Simulation summary

Formula & Symmetry & System & Method & Remark & Result & observed \\
\hline
AgAl$_{3}$Cu$_{3}$ & P1, #1 & P1 configuration, 50% heteroatomic pairs & DFT-PBEsol & - & density of states within about 0.4 eV of the Fermi level 0.289 states/eV per atom & - \\
Be$_{4}$GeOs & F$\bar{4}$3m, #216 & - & DFT-PBEsol & - & bulk modulus 187 GPa & - \\
C$_{3}$Nb$_{3}$Ta & R3m, #160 & - & DFT-r2SCAN & - & volume 12.5 Å³ per atom & - \\
CeNi & Pm$\bar{3}$m, #221 & - & DFT-r2SCAN & without LO-TO splitting & highest zone-center phonon 107 cm⁻¹ & - \\
C$_{4}$NbScZr$_{2}$ & P$\bar{1}$, #2 & - & PET-OMAD-S (machine-learned potential) & - & transverse speed of sound in a polycrystal 4.892 km/s; elastic Debye temperature 701.5 K & - \\
HgSSe$_{5}$Zn$_{5}$ & R3, #146 & - & DFT-HSE06 & - & computed band gap 1.91 eV & - \\
CaGeTe$_{2}$ & P4/mmm, #123 & - & DFT-r2SCAN & - & electron effective mass 0.09 electron masses & - \\
LiPd$_{2}$Sb & Fm$\bar{3}$m, #225 & - & mBEEF & - & density of states within about 0.2 eV of the Fermi level 0.376 states/eV per atom; mean Fermi velocity 8.683 10⁵ m/s & - \\
Cu2ZnGeSe4 & Ama2 & - & DFT-PBEsol & - & volume 21.5 Å³ per atom & Cu2ZnGeSe4 (I-42m): volume = 21.73 Å³/atom (diffraction) \\
C$_{12}$H$_{8}$O$_{4}$S$_{4}$ & C222$_{1}$, #20 & (001) biaxial strain, ε = +1.2% & BLYP+D3 & - & electron effective mass 1.98 electron masses & - \\
Pt2NiAgCo8 & P2/m & +2% uniaxial strain along [010] & DFT-PBEsol & - & volume 11.9 Å³ per atom & - \\
Co$_{2}$Fe$_{5}$Ni & F222, #22 & - & MN15-L & - & density of states within about 0.2 eV of the Fermi level 0.714 states/eV per atom; spin polarisation near the Fermi level -67.25 %; largest spin moment on one atom 2.941 μB & - \\